[HSE06+D3] In2Ga4SeS5 (Cm, no. 8): volume = 24.2 Å³ per atom
[r2SCAN] ZrHf2Ta2Co (I-4m2, no. 119) (remark: doubtful): volume = 19.0 Å³ per atom
[r2SCAN] Sc6Se5 (C2/m, no. 12): volume = 21.3 Å³ per atom
[r2SCAN] CaSn2Te3 (P-3m1, no. 164): volume = 32.8 Å³ per atom
[PET-OMat-S (machine-learned potential)] ordered Sn0.5Ge2.5C (Pmm2, no. 25): volume = 17.5 Å³ per atom
[r2SCAN] ZrTaW2C4 (P21/m): volume = 11.2 Å³ per atom
[LDA] Li2SnF6 (P42/mnm, no. 136): volume = 10.7 Å³ per atom
[r2SCAN] HfMoAs (P-62m, no. 189): volume = 16.8 Å³ per atom
[rVV10] V2CdBr6 (C2/m, no. 12) (remark: not the ground state): volume = 27.1 Å³ per atom
[r2SCAN] Ni2Ge (P-62m): volume = 11.7 Å³ per atom
[LDA] Sc2Al3Ge2 (C2/m, no. 12): volume = 16.7 Å³ per atom
[SevenNet-l3i5 (machine-learned potential)] In2GaAlAs4 (Amm2): volume = 26.6 Å³ per atom
[PBEsol] Ti2Ru (I4/mmm, no. 139): volume = 14.8 Å³ per atom
[r2SCAN] Ba2CrNbO6 (Fm-3m, no. 225) (remark: not the ground state): volume = 13.1 Å³ per atom
[LDA] Na2CdBr4 (Cmmm, no. 65): volume = 26.9 Å³ per atom
[BEEF-vdW] Ca2Pd6Ga (C2/m, no. 12): volume = 19.1 Å³ per atom
[SevenNet-l3i5 (machine-learned potential)] Ir2CoGe4 (C2/m): volume = 16.5 Å³ per atom
[PET-MAD-S 1.6 (machine-learned potential)] Zr3TaSi2 (Fmm2, no. 42): volume = 18.4 Å³ per atom
[HSE06+D3] BiSe2 (C2/m, no. 12): volume = 27.9 Å³ per atom
[MACE-MPA-0 (machine-learned potential)] Ba2HfZr2O8 (C2/m, no. 12): volume = 17.0 Å³ per atom
[PBEsol] post-perovskite CaIrO3: volume = 11.2 Å³ per atom; vs experiment: volume = 11.31 Å³/atom (293 K, diffraction)
[PBEsol] Pb2Ti4O9F2 (C2/m, no. 12): volume = 12.3 Å³ per atom
[PET-MAD-S 1.6 (machine-learned potential)] ZrTa5Ru8Ga2 (P2/m, no. 10): volume = 15.6 Å³ per atom
[PBEsol] hexagonal La2O2S: volume = 19.2 Å³ per atom; vs experiment: volume = 19.70 Å³/atom (diffraction)